We ran r²SCAN on Cd$_{3}$S$_{2}$Se (Immm, #71) and found that its volume is 21.2 Å³ per atom. We ran GGA-PBEsol on In$_{3}$Ga$_{5}$As$_{8}$ (P3m1, #156) and found that its volume is 24.7 Å³ per atom. When RaSrSTe (R3m, #160) (uniaxial strain ε = +2% along [0001]) is calculated with r²SCAN+rVV10, the volume is 36.5 Å³ per atom. When Sc$_{3}$Ru$_{2}$Tl (P4/mmm, #123) is calculated with r²SCAN, the volume is 18.5 Å³ per atom. We ran LDA on SiGe (P$\bar{6}$m2, #187) (biaxial ε$_{∥}$ = +1%, (0001) plane) and found that its volume is 21.3 Å³ per atom. When C54 TiGe$_{2}$ (uniaxial strain ε = -0.5% along [001]) is calculated with LDA, the volume is 15.1 Å³ per atom. When unstrained TiGe2 (Fddd) is measured, the volume is 15.97 Å³/atom (diffraction). We ran BEEF-vdW on KTlTe$_{2}$ (I4/mcm, #140) and found that its volume is 37.7 Å³ per atom. We ran r²SCAN+SOC on CaPdBr5 (C2/c) and found that its volume is 30.5 Å³ per atom. When NbMo$_{4}$ (P$\bar{1}$, #2) is calculated with r²SCAN+SOC, the volume is 16.1 Å³ per atom. We ran PET-OMAD-S (machine-learned potential) on TlInBr$_{2}$Cl (P1, #1) and found that its volume is 33.7 Å³ per atom. We ran r²SCAN on rhombohedral LaGaO3 (R-3c) and found that its volume is 11.8 Å³ per atom. Measurements on it find a volume of 11.91 Å³/atom (diffraction). We ran r²SCAN+D3(BJ) on 1T-ZrS$_{2}$ (P$\bar{3}$m1, #164) and found that its volume is 22.7 Å³ per atom. When Sc$_{4}$P$_{3}$Se (Pm$\bar{3}$m, #221) is calculated with optB86b-vdW, the volume is 18.8 Å³ per atom. When L12 MnNi$_{3}$ (uniaxial strain ε = +1% along [001]) is calculated with GGA-PBEsol, the volume is 10.8 Å³ per atom. In the lab, unstrained MnNi3 (Pm-3m) shows a volume of 11.60 Å³/atom (diffraction). When TiMo$_{2}$NbC$_{2}$ (Pm, #6) is calculated with r²SCAN+rVV10, the volume is 12.8 Å³ per atom. When Ca3SeC3 (Cmmm) is calculated with PBEsol+D4, the volume is 20.3 Å³ per atom.